CaAl2HfO6 [Imm2] / DFT (PBEsol) / hole mass (harmonic mean over directions): 1.138 m_e
IrAl₅ [#167] / DFT (PBE) / density of states within about 0.4 eV of the Fermi level: 0.409 states/eV per atom
Au₂Se₃ [#43] / MACE-MPA-0 (machine-learned potential) / shear modulus (Hill average): 10.60 GPa / Young's modulus (Hill average): 28.63 GPa / Poisson's ratio (Hill average): 0.350 / longitudinal speed of sound in a polycrystal: 2.386 km/s / transverse speed of sound in a polycrystal: 1.145 km/s / elastic Debye temperature: 129.5 K
ZnGeCl₆, 2D slab / DFT (PBEsol) / lowest optical phonon at the zone centre (negative if imaginary): 90.27 cm⁻¹
PbSn₃O₄, 2D slab, uniaxial strain of +2.4% parallel to the shortest primitive vector, no Poisson relaxation / DFT (LDA) / theoretical band gap: 2.43 eV
Li₂CdSiO₄ [#20], +1% uniaxial deformation along [001] / MACE-MPA-0 (machine-learned potential) / energy relative to the unstrained cell: 0.349 meV/atom / uniaxial stress, positive in tension: 0.910 GPa
InTe [#194], -2.4% isotropic strain within the (0001) plane / hybrid DFT (HSE06) / theoretical band gap: 0.84 eV; vs experiment: InTe (P63/mmc): band gap = 1.8 eV (film, 2 layers, scanning tunnelling spectroscopy)
AlSn2N [P63/mmc] / WC (remark: doubtful: the k-mesh, or the interpolation on it, may be too coarse) / density of states within about 0.2 eV of the Fermi level: 0.425 states/eV per atom